AlRuN2 (R-3m) by DFT-PBEsol => volume per atom 9 Å³/atom
CoRu3Si4 (Pm), pressurized to 2 GPa by PET-OMat-S (machine-learned potential) => volume per atom 13 Å³/atom
Sn2ZnO3 (C2/m) by DFT-PBEsol => volume per atom 16 Å³/atom
HfTaWC (P-6m2) by PW91 => volume per atom 15 Å³/atom
In8P5As3 (Pm), uniaxial [100] strain of +0.8% by PET-OMAD-S (machine-learned potential) => volume per atom 27 Å³/atom
GaAl2PAs2 (P3m1), +0.75% uniaxial strain along [0001] by GFN1-xTB (tight binding) => volume per atom 22 Å³/atom
GaAl (R-3m) by DFT-PBE => volume per atom 17 Å³/atom
ScInGa2O6 (P-3m1) by DFT (LDA) => volume per atom 11 Å³/atom
In4NPAs2 (P-42m) by GFN1-xTB (tight binding) => volume per atom 24 Å³/atom
MgMn6Sn6 (P6/mmm) by MACE-MPA-0 (machine-learned potential) => volume per atom 18 Å³/atom
Sc2O3 (R-3c) by SevenNet-l3i5 (machine-learned potential) => volume per atom 12 Å³/atom [observed: Sc2O3 (Ia-3): volume = 11.96 Å³/atom (diffraction)]
WMoS2Te2 (P-6m2), pressurized to 4 GPa by DFT (LDA) => volume per atom 19 Å³/atom
tetragonal CaTiO3 (I4/mcm), +2.4% biaxial strain in the (001) plane by rigid-ion Morse (force field) => volume per atom 12 Å³/atom [observed: unstrained CaTiO3 (I4/mcm): volume = 11.76 Å³/atom (298 K, diffraction)]
SnC2O6 (C222), at 2.5 GPa by SCAN => volume per atom 10 Å³/atom
WS (P-6m2) by MS2 => volume per atom 14 Å³/atom
TiVSiGe (Pm), -0.8% equibiaxial strain in (010) by DFT (LDA) => volume per atom 14 Å³/atom
Hg3ZnS3Se (Pm) by PET-MAD-S 1.6+D3(BJ) (machine-learned potential) => volume per atom 25 Å³/atom
AsGa2AlN4 (P-4m2), pressurized to 6 GPa by DFT-PBE => volume per atom 12 Å³/atom
Ga4Al2N3P3 (P3m1), pressurized to 9 GPa by DFT (LDA) => volume per atom 14 Å³/atom
K3LuI6 (Fm-3m) by PET-OMat-S (machine-learned potential) => volume per atom 50 Å³/atom
Cs (P6_3/mmc) by DFT-PBE => volume per atom 118 Å³/atom [observed: Cs (Im-3m): volume = 111.66 Å³/atom (78 K, diffraction)]
TaMoCo6 (P4/mmm), pressurized to 5 GPa by EAM (force field) => volume per atom 12 Å³/atom
HfZr3TiN5 (Cm) by PET-MAD-S 1.6 (machine-learned potential) => volume per atom 12 Å³/atom
Pd3Ag (Cmmm) by DFT-PBEsol => volume per atom 15 Å³/atom
Co3Zn2C (P4_332) by DFT-PBE => volume per atom 10 Å³/atom
cubic BaPbO3 by DFT-PBEsol => volume per atom 16 Å³/atom [observed: BaPbO3 (C2/m): volume = 15.47 Å³/atom (diffraction)]
NaLiNb2O6 (R3), pressurized to 2 GPa by DFT-PBEsol => volume per atom 11 Å³/atom
Ba3RhMn2O9 (R3m) by DFT-PBEsol => volume per atom 13 Å³/atom
YRh2 (Fd-3m), -1.5% biaxial strain in the (001) plane by CHGNet 0.3.0 (machine-learned potential) => volume per atom 18 Å³/atom [observed: unstrained YRh2 (Fd-3m): volume = 17.56 Å³/atom (diffraction)]
CrCoF2Cl2 (Cmmm) by DFT-PBE => volume per atom 16 Å³/atom
Lu (P6_3/mmc) by TPSS => volume per atom 22 Å³/atom [observed: volume = 29.69 Å³/atom (diffraction)]
Fe2SnGe (P-6m2) by MACE-MPA-0 (machine-learned potential) => volume per atom 16 Å³/atom